First-principles data

compound  space group  system  functional  remark  result  experimental value
trigonal Te  -  under uniaxial strain of -1.2% in the [1-100] direction  DFT-LDA  -  lowest optical phonon at the zone centre (negative if imaginary) 78.00 cm⁻¹  -
ordered In0.25Al0.75P0.5As0.5  R3m, No. 160  1 GPa  GFN1-xTB (tight binding)  -  volume 22 Å³ per atom  -
ordered Cd0.5Hg0.5Se  P-4m2, No. 115  -  PBE+D3(BJ)  -  volume 29 Å³ per atom  -
BiLiI4  Imma, No. 74  -  r2SCAN meta-GGA  -  hole mass (harmonic mean over directions) 0.779 m_e  -
PdNi3Si4  Pm, No. 6  -  GFN1-xTB (tight binding)  doubtful: it relaxed to a cell whose proportions differ from the given one's by over 8%  volume 14 Å³ per atom  -
AlHf3C  Pm-3m, No. 221  -  DFT (PBEsol)  -  lowest optical phonon at the zone centre (negative if imaginary) 132.0 cm⁻¹  -
Ti4ScHf3Si8  Pm, No. 6  -  DFT (PBE)  doubtful: the average over energy may be far from the value at the Fermi level itself, and can even change the other way  density of states within about 0.4 eV of the Fermi level 0.399 states/eV per atom  -
B2 KI  -  -  r2SCAN meta-GGA  -  formation energy -1.8 eV per atom  KI (Fm-3m): formation enthalpy = -327.9 kJ/mol (compiled standard enthalpy)